Simulation summary

SnSi4 [I41/amd] / DFT-HSE06 / elastic constant C33: 141.1 GPa / elastic constant C44: 65.95 GPa / Poisson's ratio (Hill average): 0.226 / Vickers hardness (empirical estimate): 8.409 GPa / longitudinal speed of sound in a polycrystal: 6.817 km/s / transverse speed of sound in a polycrystal: 4.056 km/s
C2N2S2Se [Pnma], at 0.5 GPa / r²SCAN+D4 / mean electron mass: 0.76 electron masses
In2Ga2P3As [Pm], -0.75% biaxial strain in the (001) plane / DFT-r2SCAN / calculated smallest direct gap: 0.690 eV
Co3CuNi4 [Cm], +3% biaxial strain in the (001) plane / DFT-r2SCAN / density of states within about 0.2 eV of the Fermi level: 0.956 states/eV per atom / spin polarisation near the Fermi level: -69.80 % / largest spin moment on one atom: 2.034 μB / energy relative to the unstrained cell: 24.26 meV/atom / mean in-plane stress, positive in tension: 11.20 GPa
C18H10F2N2O4 [P-1], at 3 GPa / HSE06+D3(BJ) / density of states within about 0.4 eV of the Fermi level: 0.057 states/eV per atom
MgTaCo2 [Fm-3m] / DFT-HSE06 / calculated band gap: 0.00 eV
tetragonal digallium pentatelluride (Ga2Te5) [I4/m, #87], under +1.12% shear between [001] and [100] / DFT-PBEsol (remark: doubtful) / mean electron mass: 0.15 electron masses
trigonal S4Se4TiZr3 [P3m1, #156], at a pressure of 1 GPa / BEEF-vdW / calculated band gap: 0.00 eV
beta-krypton difluoride, at a pressure of 8 GPa / r²SCAN+D3(BJ) / mean electron mass: 0.77 electron masses
trigonal Al4AsN2Sb [P3m1, #156] / DFT (LDA) / energy of formation: -0.68 eV per atom
Na5H4F [R-3m], +1% biaxial strain in the (0001) plane, other dimensions held / DFT-HSE06 / calculated smallest direct gap: 5.362 eV / energy relative to the unstrained cell: 0.496 meV/atom / mean in-plane stress, positive in tension: 0.664 GPa
tetragonal Mn2PtSc3 [P4/mmm, #123] / DFT-r2SCAN / net moment: 1.10 μB per atom
orthorhombic BiO4Sc [Cmmm, #65], biaxial ε_∥ = +1%, (010) plane / DFT (LDA) / volume: 12.7 Å³ per atom
Hf3ZrO8 [Amm2], +3% biaxial strain in the (001) plane / DFT-r2SCAN / calculated band gap: 4.39 eV
orthorhombic magnesium tetraboride (MgB4) [Pnma, #62] / MS-PBEl / volume: 9.0 Å³ per atom [experiment: volume = 9.04 Å³/atom (diffraction)]
hexagonal CdLaPb [P63mc, #186] / DFT-PBEsol / elastic constant C33: 70.00 GPa / elastic constant C44: 37.69 GPa / Poisson's ratio (Hill average): 0.277 / longitudinal speed of sound in a polycrystal: 3.175 km/s / transverse speed of sound in a polycrystal: 1.765 km/s / elastic Debye temperature: 193.4 K